Relaxed structures from a DFT study of Nb on Al's site in Y3Al5O12 (Ia-3d)

They can include metastable forms and reference structures, such as a clean host or a free molecule. Learned potentials proposed many of the starting structures, and made any amorphous part.

A periodic cell (Al19NbO48Y12, charge -2, net moment 2 μB), relaxed in DD-RSH-CAM with forces of up to 0.12 eV/Å left:
80
Lattice="6.0052 6.0052 -6.0052 6.0052 6.0052 6.0052 6.0052 -6.0052 -6.0052" pbc="T T T"
O 11.613 0.691 -10.091
Al 10.498 0.009 -8.942
O 13.215 2.404 -8.659
O 9.346 1.212 -8.385
Al 12.017 3.003 -7.522
O 8.493 3.379 -7.211
O 7.792 -0.4 -6.598
O 6.698 -4.084 -6.405
O 11.422 1.786 -6.407
O 12.568 4.207 -6.376
Y 15.151 4.543 -6.1
Al 9.009 -1.514 -6.003
Al 6.017 0.01 -6.016
Al 12.003 0.011 -5.997
Y 8.998 1.49 -5.995
Al 9.077 4.491 -5.998
Al 12.022 5.996 -5.997
O 6.673 1.74 -5.633
O 10.214 -0.369 -5.451
O 7.928 5.608 -5.316
O 13.752 6.379 -5.34
O 8.411 -2.651 -4.804
O 14.448 2.653 -4.794
O 9.634 3.34 -4.795
Y 6 -3.027 -4.516
Y 12.023 2.993 -4.516
Al 6.038 2.837 -4.428
O 12.385 0.667 -4.267
O 6.372 -0.573 -4.205
O 11.611 5.416 -4.222
O 8.66 1.214 -3.571
O 9.36 7.209 -3.603
O 15.391 4.801 -3.52
O 7.227 3.554 -3.357
O 13.225 8.442 -3.354
O 4.827 2.318 -3.272
Al 2.994 -2.992 -2.993
Y 4.54 0.001 -2.972
Al 7.532 0 -3.002
Al 3.015 3.014 -3.014
Al 9.021 2.993 -2.994
Y 7.498 5.998 -3.03
Al 10.497 6.01 -3.004
Y 13.501 6.017 -3.016
Y 10.549 -0.091 -2.868
O 4.806 -2.415 -2.655
O 13.223 3.627 -2.667
O 10.808 2.486 -2.628
O 8.602 -1.255 -2.458
O 2.651 1.221 -2.454
O 9.359 4.805 -2.417
O 6.421 0.579 -1.768
O 5.66 5.388 -1.771
O 11.643 6.561 -1.8
Y 6.008 3.035 -1.468
Al 12.021 3.071 -1.515
Y 11.919 9.144 -1.465
O 9.555 8.601 -1.257
O 8.324 2.734 -1.182
O 3.591 3.353 -1.202
O 9.946 0.567 -0.759
O 4.238 -0.347 -0.62
O 7.809 6.37 -0.576
O 11.393 4.236 -0.349
Y 2.979 1.491 -0.008
Al 8.843 1.579 0.03
Y 9.042 4.539 -0.001
Al 9.012 7.531 -0.003
O 5.433 1.803 0.363
O 6.586 4.239 0.413
O 10.245 6.42 0.578
O 11.254 9.945 0.565
O 9.56 2.65 1.219
Al 6.006 3.005 1.524
O 8.741 4.826 2.316
O 4.751 3.548 2.593
Al 7.585 6.037 2.835
Al 2.993 2.992 2.99
O 6.573 5.248 3.938
Nb 5.876 5.875 5.872
